Simulation summary

Measurements on AgAlSe2 (chalcopyrite, I-42d) find a density of 5.07 g/cm³ (X-ray). Calculations on AgAlSe2 (R-3m) with r²SCAN yield a density of 6.06 g/cc and an atomisation energy per atom of 3.50 eV atom⁻¹.
With r²SCAN, we obtain for tetragonal Mn1 Si2 V2 (#127) a volume per atom of 13 Å³ per atom.
When Br7 Fe1 Te1 (P1) is measured, the volume is 33.42 Å³/atom (diffraction). Calculations on triclinic Br7 Fe1 Te1 (#1) with r2SCAN+rVV10 yield a volume per atom of 33 Å³ per atom.
With r2SCAN+D4, we obtain for orthorhombic Ag1 Bi1 Cl2 S1 (#63) a density of 5.84 g/cc and an energy above the convex hull of competing phases of -24 meV/atom.
Calculations on tetragonal Li1 O1 Rb1 (#129) with r²SCAN yield a rigidity modulus of 18 GPa and a modulus of elasticity of 41 GPa.
With r²SCAN, we obtain for orthorhombic Ba2 In1 La1 O5 (#46) an E$_{f}$ of -2.7 eV atom⁻¹.
Calculations on TiMnAu (P4/nmm) with r²SCAN yield a volume per atom of 16 Å³ per atom.
When F6 Pa1 Rb1 (Cmme) is measured, the volume is 17.73 Å³/atom (diffraction). With r2SCAN+rVV10, we obtain for orthorhombic F6 Pa1 Rb1 (#67) a volume per atom of 17 Å³ per atom.
With r2SCANh, we obtain for monoclinic Hf2 O6 Sn1 (#14) a computed VBM–CBM gap of 5.0 eV.
With r2SCAN+rVV10, we obtain for Cd(OH)Cl·2H2O (Cm) a volume per atom of 11 Å³ per atom.
With HSE06 with spin-orbit coupling, we obtain for trigonal Bi2 Ge2 Se4 Te1 (#164) a computed VBM–CBM gap of 0.5 eV.
With r2SCAN+D4, we obtain for triclinic Cl5 H5 N2 Si3 (#1) a volume per atom of 20 Å³ per atom.